With DFT (PBEsol), we obtain for Ta2Bi2SrO9 (space group #139) (-3% biaxial strain in the (001) plane) an electron effective mass m* of 0.40 m₀.
Calculations on In4Te2SeS (space group #8) (-1.5% biaxial strain in the (100) plane) with DFT-LDA yield a calculated E_g^dir of 0.571 eV.
With revPBE, we obtain for Au2In (space group P63/mmc) an atomic volume of 20.4 Å3/atom.
Calculations on BAl2N3 (space group #71) with HSE06 hybrid DFT yield a calculated band gap E_g of 3.60 eV.
Experiment gives TaScBa2O6 (Fm-3m) a band gap of 4.66 eV (powder, diffuse reflectance). With r2SCAN meta-GGA, we obtain for TaScBa2O6 (space group #123) a calculated band gap E_g of 1.40 eV.
With r2SCAN meta-GGA, we obtain for a free-standing 2D crystal of SnZrSe4 an electronic DOS in a window of about ±0.2 eV centered on the Fermi energy of 0.152 states/eV per atom.
With GFN1-xTB (tight binding), we obtain for Ga2AlIn3P6 (space group #157) (+1% biaxial strain in the (0001) plane) an atomic volume of 24.3 Å3/atom.
With r2SCAN meta-GGA, we obtain for TaTe2 (space group #205) an electronic DOS in a window of about ±0.4 eV centered on the Fermi energy of 1.077 states/eV per atom.
Calculations on AlGaInN3 (space group #9) (+0.8% uniaxial strain along [010]) with PET-OMAD-S (machine-learned potential) yield a total energy per atom referenced to zero strain of 0.574 meV per atom and a uniaxial stress (tension positive) of 1.853 GPa.
Calculations on ScAg2Cd (space group Fm-3m) with RPBE yield a calculated band gap E_g of 0.00 eV.
With SCAN, we obtain for ZnMg3N (space group #221) an E_form of -0.44 eV/atom.
Calculations on Bi2GaTl (space group #123) with DFT-LDA yield a calculated band gap E_g of 0.00 eV.